DFT results

hybrid DFT (HSE06) gives the strontium scandium hafnium arsenide Sr3Sc2HfAs6 (space group C2/m) a calculated bandgap of 0.00 eV. hybrid DFT (HSE06) gives KCaN3H6 (space group P21/c) a calculated bandgap of 3.61 eV. hybrid DFT (HSE06) predicts that SnSiO3 (space group P2/c) has a calculated bandgap of 3.45 eV. DFT (r2SCAN) predicts that the U-Co-Ga compound U4CoGa12 (space group Im-3m) has a calculated bandgap of 0.00 eV. hybrid DFT (HSE06) gives K7TaAs4 (space group Pmn21) a calculated bandgap of 1.88 eV. Measurements on it find a band gap of 1.8 eV. hybrid DFT (HSE06) predicts that Zn2ICl3 (space group Pmm2) has a calculated bandgap of 2.81 eV. hybrid DFT (HSE06) predicts that AgIn(SO4)2 (space group R-3) has a calculated bandgap of 4.91 eV. hybrid DFT (HSE06) predicts that LiNpClF4 (space group C2/m) has a calculated bandgap of 3.60 eV.